Calculated properties

| Formula | Symmetry | Case | Functional | Remark | Result | expt. |
|---|---|---|---|---|---|---|
| orthorhombic GeS | Pnma | sheet, 1 layer | optB88-vdW | - | ionization potential (IP) 4.97 eV | GeS (orthorhombic (GeS-type, Pnma)): ionisation energy = 5.7 eV (photoemission) |
| MgSiO3 | C2/m, monoclinic | (100) surface, 18.8 Å film | HSE06@PBE | - | ionization potential (IP) 9.10 eV | - |
| LaTaO4 | C2/m | (001) surface, 14.2 Å film | revPBE | doubtful: it includes the strain energy of another functional's geometry | surface energy γ 0.84 J/m^2 | - |
| orthorhombic NiGe | Pnma | (001) surface, 8.8 Å film | DFT-LDA | - | work function Φ 4.64 eV | - |
| Cr2LiNaF8 | Immm, orthorhombic | - | DFT (PBEsol) | - | volume 11.8 Å3/atom | - |
| ordered PdSe1.25S0.75 | R3, rhombohedral | - | DFT (PBE) | doubtful: the cell and its end members may not have kept one structure | alloy formation enthalpy from the Pa-3 parent compounds PdSe2 and PdS2 16.82 meV atom⁻¹ | - |
| Bi2O2S | I4/mmm, tetragonal | (101) surface, 3.6 Å film | r2SCAN+D3(BJ) | - | ionization potential (IP) 5.33 eV | - |
| Sn2GeSe6 | C2/m | sheet, 2 layers | SCAN | - | conduction-band effective mass 0.32 m_e | - |
| ordered Ge0.7Si0.3 | R3m, rhombohedral | neutral Si vacancy (V(Si)) (site 2 of 3), 30-atom cell | DFT (PBE) | - | average nearest-neighbor outward relaxation at the defect site -0.283 Å; largest displacement of a host atom 0.431 Å | - |
| Be2GaTi3 | P-3m1 | (10-10) surface, 11.0 Å film | DFT (PBEsol) | - | work function Φ 3.61 eV | - |
| In2CdSe2S2 | C2, monoclinic | - | DFT (PBEsol) | - | heat of formation -0.56 eV/atom | - |
| wurtzite GaP | P63mc, hexagonal | - | DFT (r2SCAN) | - | cell length a 3.842 Å; c-axis lattice parameter 6.337 Å; theoretical density 4.128 g/cm^3; mean NN distance 2.358 Å; minimum atomic pair distance r_min 2.358 Å | GaP (P63mc): a = 3.839, c = 6.34 Å (nanostructure, powder X-ray diffraction); GaP (zincblende, F-43m): density = 4138 kg/m³ (298 K) |
| AuAlS3 | Cc | (010) surface, 22.5 Å film | PET-OMat-S (machine-learned potential) | - | surface energy γ 0.09 J/m^2 | - |
| ordered Sn0.1Si0.4Ge0.5 | Cm, monoclinic | - | mBJ | - | computed width of the largest electronic gap close to EF 0.905 eV; computed energy gap between occupied and unoccupied states 0.905 eV | - |
| NbSbO5 | Cmc21, orthorhombic | - | RPBE | doubtful: it includes the strain energy of another functional's geometry | alloy formation enthalpy from the Cmcm parent compounds Sb2O5 and Nb2O5 14.14 meV atom⁻¹ | - |
| Al2GaP3 | Imm2, orthorhombic | (010) surface, 11.7 Å film | DFT (r2SCAN) | - | ionization potential (IP) 5.82 eV | - |
| Zn2Hg3SeTe4 | R3m, rhombohedral | (11-20) surface, 8.8 Å film | DFT (PBEsol) | - | surface energy γ 0.15 J/m^2 | - |
| ordered CuCl0.5I0.5 | Pmc21, orthorhombic | - | DFT (PBE) | - | cell length a 4.099 Å; unit-cell edge length b 6.950 Å; c-axis lattice parameter 6.687 Å; theoretical density 5.046 g/cm^3; mean NN distance 2.428 Å; minimum atomic pair distance r_min 2.354 Å | - |
| VHf2S6 | C2/m, monoclinic | two-dimensional crystal, 2 layers | PBE+D3(BJ) | - | density of electronic states g(E) within roughly 0.2 eV on either side of the Fermi level 0.458 states/eV per atom; spin polarisation near the Fermi level 97.27 %; highest spin magnetic moment among all atomic sites 0.984 μ_B | - |
| La3Ca4Sr | Im-3m, cubic | - | DFT (PBE) | - | computed bandgap energy 0.00 eV | - |
| β-Ga2O3 | C2/m, monoclinic | (110) surface, 12.0 Å film | PBE0@PBE | doubtful: the cells may differ in a second way, such as a distortion that only some of them made, so their differences needn't come from the stated change | computed direct band gap 4.215 eV | bulk Ga2O3 (β, C2/m): smallest direct gap = 4.9 eV (ARPES) |
| M'-TaYO4 | P2/c, monoclinic | - | MS2 | doubtful: it includes the strain energy of another functional's geometry | heat of formation -3.44 eV/atom | formation enthalpy = -2067 kJ/mol, or -3.571 eV/atom (M' monoclinic, powder, 298 K, oxide melt solution calorimetry with literature oxide enthalpies) |
| MoC | P63/mmc | (10-10) surface, 10.1 Å film | DFT (PBE) | - | mean NN distance 2.148 Å; height difference between the highest and lowest nuclei in the film 8.689 Å; minimum atomic pair distance r_min 2.086 Å | - |
| VNbC | P3m1, trigonal | (11-20) surface, 4.5 Å film | DFT (r2SCAN) | - | mean NN distance 2.018 Å; height difference between the highest and lowest nuclei in the film 2.954 Å; minimum atomic pair distance r_min 1.965 Å | - |
| Li | - | (0001) film, about 10 Å thick, with Au for the outermost Li | DFT (PBEsol) | - | mean NN distance 2.584 Å; height difference Δz between the highest and lowest atoms 6.445 Å; separation between a replacement atom and the closest atom in the rest of the thin film 2.584 Å | - |
| halite (NaCl) | - | (110) surface, 11.9 Å film | DFT (PBE) | - | ionization potential (IP) 6.30 eV | NaCl (Fm-3m): ionisation energy = 9 eV |
| AgP2BiSe6 | - | two-dimensional crystal | hybrid DFT (HSE06) | - | computed width of the largest electronic gap close to EF 2.446 eV; computed energy gap between occupied and unoccupied states 2.446 eV | - |
| Sb4S3Te3 | P-1 | neutral Sb vacancy (6-fold site), 30-atom cell, from the pure elements | r2SCAN+rVV10 | doubtful: it includes the strain energy of another functional's geometry | E_form 0.54 eV | - |
| ordered HgSe0.5Te0.5 | R3m, rhombohedral | - | DFT (PBEsol) | - | cell length a 4.481 Å; c-axis lattice parameter 21.93 Å; theoretical density 7.937 g/cm^3; mean NN distance 2.700 Å; minimum atomic pair distance r_min 2.652 Å | - |
| monoclinic HfO2 | P21/c, monoclinic | Ti substitutional on Hf (Ti(Hf)), 1 in 8 | DFT (PBEsol) | - | cell length a 5.065 Å; unit-cell edge length b 5.139 Å; c-axis lattice parameter 5.245 Å; average nearest-neighbor distance at the 7-coordinate dopant site 2.083 Å; change in cell volume per atom -1.735 % | - |
| ordered In0.5Al0.5P | P-4m2, tetragonal | neutral In on the Al site (In(Al)), 32-atom cell | HSE06@PBE | - | computed width of the largest electronic gap close to EF 2.263 eV; computed energy gap between occupied and unoccupied states 2.263 eV | In0.5Al0.5P (alloy, F-43m): smallest direct gap = 2.61 eV (film, 6e+17 carriers per cm³, p-type cladding layer in laser structure, photoreflectance) |
| Hf2CSn MAX phase | P63/mmc, hexagonal | neutral Hf vacancy (V(Hf)), 32-atom cell, from the pure elements | DFT (r2SCAN) | - | E_form 3.66 eV | - |